Task: estimate the DFT (r2SCAN) result for ScGa5(BO3)6 in C2.
Answer: mean atomic volume 8.8 Å³/atom

Q: What does DFT (r2SCAN) give for Pt7Si3 in Im-3m?
A: The magnetic moment per atom is 0.00 μB per atom.

Task: estimate the VASP (PBEsol) result for WS2:Nb (N_Nb = 10^20 cm⁻³, T_growth = 1100 °C, anion share = 0.9) (remark: in holes, at the solubility limit).
Answer: log10 doping limit (cm⁻³) 20.97

Q: What does a learned potential, which relaxed it where DFT didn't give for Ca3Y2Pd2Tl in I-42m?
A: The volume after relaxation with a machine-learning potential only is 26.51 Å³/atom, the formation energy of the structure optimised solely with a machine-learnt potential is -0.571 eV atom⁻¹ and the MLIP E_hull (MLIP-relaxed structure) is 72 meV/atom.

Q: What does r2SCAN+rVV10 give for a (112)-oriented surface of ditantalum silicide (Ta2Si) in I4/mcm?
A: The γ_surf is 2.95 J/m2.

Task: estimate the r2SCAN+rVV10 result for CsAu3S2 in P-3m1.
Answer: formation energy -0.52 eV atom⁻¹

Q: What does DFT (r2SCAN) give for ZnAl2S4 in Fd-3m?
A: The ion-clamped dielectric constant (r²SCAN) is 5.81.

Task: estimate the DFT (r2SCAN) result for YRhSi in Pnma.
Answer: magnetic moment per atom 0.00 μB per atom

Q: What does r2SCAN+D4 give for NbIO6 in R-3?
A: The mean atomic volume is 12.2 Å³/atom.

Task: estimate the DFT (r2SCAN) result for GaN: GaN with 1 O and 3 H added, and 1 Ga and 1 N removed, in charge state +1, structure 4f100c.
Answer: energy change from the start -0.87 eV

Q: What does DFT (r2SCAN) give for TiNbNiSi2 in Cm?
A: The formation energy is -0.70 eV atom⁻¹.

Task: estimate the r2SCAN+rVV10 result for the (001) surface of CsCaPt5Sb2 in P4/mmm (another cut).
Answer: γ_surf 0.65 J/m2

Q: What does r2SCAN+rVV10 give for AgScSe2 in R-3m?
A: The magnetic moment per atom is 0.00 μB per atom.

Q: What does our DFT code and PySCF (periodic CASCI) give for Cr3+-activated Cs2NaInF6?
A: The position of the ²E level is 1.949 eV, the Stokes shift of the ⁴T_2 band is 0.528 eV and the emission photon energy is 1.292 eV.

Q: What does VASP (RPBE) give for Os3Ag/Os(0001), 400 °C, 100 Pa?
A: The energy of the most favorable exchange with the second layer is 2.02 eV, the activation energy for O + H is 1.58 eV, the activation barrier for OH + H is 1.17 eV and the log10(time to clean [s]) is 3.29.

Q: What does DFT (r2SCAN) give for Hf2BBi2 in P-3m1?
A: The computed band gap is 0.00 eV.

Q: What does DFT (r2SCAN) give for Al4GeO2(AsO4)4 in P1?
A: The magnetic moment per atom is 0.00 μB per atom.

Task: estimate the r2SCAN+rVV10 result for thorianite (thorium oxide).
Answer: formation energy -4.25 eV atom⁻¹
Experiment gives it a formation enthalpy of -1221.7 kJ/mol, or -4.2207 eV/atom (298 K).

Q: What does r2SCAN+U give for K2NiF6 in Fm-3m?
A: The mass per unit volume is 3.21 g cm⁻³ and the formation energy ΔE_cp relative to the most competing phases is -106 meV/atom.

Q: What does DFT (r2SCAN) give for RbInO2 in R-3m?
A: The formation energy is -1.74 eV atom⁻¹.

Task: estimate the VASP (PBEsol, Makov-Payne) result for a monovacancy in Y2O3 (CN = 4 site, Δμ(O) = −2 eV).
Answer: thermodynamic trap depth for the first electron 2.10 eV, lattice relaxation energy for the first electron 0.827 eV, optical trap depth E_opt for the first electron 2.92 eV, effective electron correlation energy U 0.949 eV and E_b 0.000 eV

Task: estimate the hybrid DFT (HSE06) result for zinc blende cadmium(II) telluride in F-43m.
Answer: computed band gap 1.57 eV
Experiment gives it a band gap of 1.5 eV (bulk).

Task: estimate the DFT code (r2SCAN) result for Si:B ([B] = 10^17.1 cm⁻³) grown at 1200 °C.
Answer: log10 p (cm^-3) 17.08, acceptor level measured from the valence-band edge 0.0274 eV, log₁₀(solubility/cm⁻³) 20.15 and solute supersaturation Δμ -1.09 eV

Q: What does DFT (r2SCAN) give for PaAl4 in P4/mmm?
A: The magnetic moment per atom is 0.00 μB per atom.

Q: What does DFT (PBE) give for CeSi in Cmcm?
A: The formation energy is -0.65 eV atom⁻¹.

Q: What does DFT (r2SCAN) give for CuAl2-type Ta2Ni?
A: The mean atomic volume is 15.4 Å³/atom.
When Ta2Ni (I4/mcm) is measured, the volume is 15.55 Å³/atom (diffraction).

Q: What does hybrid DFT (HSE06) give for Cd3PCl3 in P-3m1?
A: The computed smallest direct gap is 3.06 eV.

Task: estimate the r2SCAN with independent particles and HSE06's gap, at long wavelengths result for calcite-type aluminium orthoborate in R-3c (gap: HSE06, wavelength: 193, thickness: 500).
Answer: zero-frequency IPA refractive index n(0) 1.71 and static birefringence Δn (IPA) 0.067

Task: estimate the DFT code (PBEsol) result for InSe: monolayer InSe with 1 Au and 2 O added, and 1 Se removed, structure 44cd9b.
Answer: energy change from the start -3.01 eV

Q: What does DFT (r2SCAN) give for Sr3Zr2O7 in I4/mmm?
A: The formation energy is -3.45 eV atom⁻¹.

Q: What does DFT (r2SCAN) give for BaRh4Al2P2 in I4/mmm?
A: The mean atomic volume is 17.0 Å³/atom.

Q: What does DFT (r2SCAN) give for BiRhTe in P213?
A: The mean atomic volume is 23.6 Å³/atom.